Computed values

DFT (LDA) gives NiSi3Y in Cmmm, #65 a formation energy per atom of -0.80 eV/atom. LAK gives B2 CoZr an a-axis lattice constant of 3.282 Å. Experimentally, it has a = 3.197 Å (B2). vdW-DF-cx predicts that ErAu2 in I4/mmm has an average volume per atom of 19.8 Å3/atom. When it is measured, the volume is 19.94 Å³/atom (diffraction). SCAN gives AlGeNd in I41md, #109 an a-axis lattice constant of 4.243 Å and a c-axis lattice parameter of 14.636 Å. In the lab, AlGeNd (I41md) shows a = 4.236, c = 14.657 Å (LaPtSi-type tetragonal, 300 K, powder XRD). HSE06+D3 gives wurtzite CdSe in P63mc, #186 a formation energy per atom of -0.69 eV/atom. As measured, it has a formation enthalpy of -136 kJ/mol (hexagonal). rVV10 gives Eu3S4 in I-43d a formation energy per atom of -2.09 eV/atom. SCAN predicts that MnGeAs2 in I-42d (remark: in its own antiferromagnetic order) has a net magnetization of 0.00 μB/atom. revPBE+D3 gives CCoO3 in R-3c, #167 (remark: D3 may have made this false; in its own antiferromagnetic order) a net magnetization of 0.00 μB/atom. DFT (r2SCAN) predicts that Ca2N in R-3m has an average volume per atom of 24.0 Å3/atom. In experiments on it, the volume is 24.02 Å³/atom (298 K, diffraction). G0W0@r²SCAN predicts that GeIn2Li2S6 in Cc, #9 (on the r2SCAN structure) has a computed band gap of 3.77 eV. When it is measured, the band gap is 3.45 eV. HSE06+D3 predicts that B2Nd3Ni13 in P6/mmm, #191 has an average volume per atom of 12.6 Å3/atom. Experiment gives it a volume of 13.14 Å³/atom (diffraction). r²SCAN's gap plus its shift to 300 K, by r²SCAN's harmonic phonons, and in part a learned potential's expansion of a structure that it relaxed and DFT didn't gives LuNaS2 in R-3m, #166 (on the r2SCAN structure) a computed band gap of 2.48 eV. rVV10 gives gupeiite (Fe3Si) an isotropic shear modulus of 99.0 GPa, an isotropic Young's modulus of 255 GPa, a Poisson coefficient ν in the isotropic approximation of 0.290, an elastic modulus C11 of 275 GPa, an elastic modulus C12 of 167 GPa and an elastic modulus C13 of 167 GPa. As measured, it has a shear modulus of 88 GPa (experimental value quoted from Rausch and Kayser), a Young's modulus of 203.07 GPa, a C11 of 232 GPa (single crystal, 293 K, ultrasonic) and a C12 of 156 GPa (single crystal, 293 K, ultrasonic). PBE0 gives SSeZr in P3m1, #156 (on the r2SCAN+rVV10 structure) a computed E_g (direct) of 2.69 eV. PBE+D3 predicts that NaCl-type CsF has an a-axis lattice constant of 6.049 Å. Experimentally, it has a = 6.02 Å (NaCl structure, 293 K). rVV10 predicts that antifluorite Li2S in Fm-3m, #225 has a computed band gap of 3.32 eV. revPBE+D3 gives spinel Ga2O4Zn (remark: the highest of several) a Γ-point LO phonon wavenumber of 642 1/cm. HSE06+D3 predicts that Br4Ti in Pa-3, #205 has a computed band gap of 3.89 eV. HSE06+D3 predicts that Ca3Ga3TaSi2O14 in P321 has a computed band gap of 5.99 eV. DFT (r2SCAN) predicts that O3SeZn in Pbca, #61 has a formation energy per atom of -1.19 eV/atom. Experimentally, O3SeZn (phase not stated) has a formation enthalpy of -155.9 kcal/mol (298 K). DFT-PBE gives PtSbY in F-43m, #216 a computed E_g (direct) of 0.08 eV. In the lab, it shows a band gap of 0.16 eV (high-temperature resistivity). PBE+U predicts that orthoferrite FeO3Sm (remark: 4f moments left out) has a μ_spin(Fe) of 3.83 Bohr magnetons. Experiment gives it an ordered moment of 3.692 μB (single crystal, for Fe, single-crystal neutron diffraction at 300 K). DFT (r2SCAN) predicts that Yb2Ti2O7 in Fd-3m has an a-axis lattice constant of 10.021 Å. In experiments on it, a = 10.02 Å (cubic pyrochlore, 250 K, neutron powder diffraction). DFT-PBE predicts that fluorite-type H2Pr has an average volume per atom of 14.3 Å3/atom. When it is measured, the volume is 13.99 Å³/atom (diffraction).